DFT results

compound & symmetry & lab value & functional & average volume per atom [Å³ per atom] \\
\hline
TiMoCu$_{4}$ & F$\bar{4}$3m & - & PBEsol & 12.8 \\
ZnTa$_{2}$O$_{6}$ (zinc tantalate) & P4$_{2}$/mnm & ZnTa2O6 (Pbcn): volume = 11.32 Å³/atom (diffraction) & SevenNet-l3i5 (machine-learned potential) & 11.9 \\